First-principles data

DFT-r2SCAN run on orthorhombic CuPt (Cmcm, #63) finished: density = 15.89 g/cm³, mean distance to the nearest neighbour = 2.508 Å, lattice constant a = 2.679 Å, lattice constant b = 9.867 Å, lattice constant c = 4.088 Å, mean distance from the Pt site to its 7 nearest neighbours = 2.649 Å [experiment: CuPt (hongshiite, R-3m): density 15.75 g/cm³]
MACE-MPA-0 (machine-learned potential) run on rhombohedral CdSnS₂ (R3̄m, #166), on the lattice of SnHgS2 (remark: without LO-TO splitting) finished: top optical phonon = 331 cm⁻¹
DFT-r2SCAN run on hexagonal AuSrSb (P6̄m2, #187), +1.6% uniaxial strain along [11-20] finished: volume = 28.5 Å³ per atom [experiment: unstrained AuSrSb (P63/mmc): volume 27.40 Å³/atom (diffraction)]
rSCAN run on tetragonal Al₃PAs₂ (I4̄m2, #119) finished: calculated band gap = 1.79 eV
MACE-MPA-0 (machine-learned potential) run on tetragonal CuLaBaO₄ (I4mm, #107), +3% biaxial strain in the (001) plane finished: energy relative to the unstrained cell = 8.508 meV/atom, mean in-plane stress, positive in tension = 3.090 GPa
RPA@r2SCAN run on L10 TiGa (P4/mmm) finished: energy of formation = -0.50 eV per atom
DFT-PBEsol run on orthorhombic Ga₂InAg₃Pd₃Pt₃ (Cmm2, #35) finished: volume = 15.5 Å³ per atom
DFT (LDA) run on antiperovskite TlY₃C finished: volume = 22.2 Å³ per atom
DFT-r2SCAN run on tetragonal CdGeAs₂ (P4̄m2, #115) (remark: without LO-TO splitting) finished: top optical phonon = 276 cm⁻¹ [experiment: CdGeAs2 (I-42d): highest zone-centre phonon 274 cm⁻¹ (at room temperature, by Raman scattering, on a slice of an ingot)]
PBEsol+DMFT run on Ba2MnH7 (Cm) finished: largest lasting moment of a d shell in the paramagnet = 0.055 μB, largest instantaneous moment of a d shell = 1.483 μB
PET-MAD-S 1.6 (machine-learned potential) run on trigonal Ga₂Al₂PBi₃ (P3m1, #156) finished: volume = 28.9 Å³ per atom
DFT-PBEsol run on tetragonal MoTi₂Sb (P4/mmm, #123) finished: resistivity times mean free path, ρλ (mean over directions) = 10.57 10⁻¹⁶ Ω m², resistivity times mean free path, ρλ (in the basal plane) = 11.53 10⁻¹⁶ Ω m², resistivity times mean free path, ρλ (along c) = 9.072 10⁻¹⁶ Ω m², Poisson's ratio (Hill average) = 0.312, longitudinal speed of sound in a polycrystal = 5.656 km/s, transverse speed of sound in a polycrystal = 2.959 km/s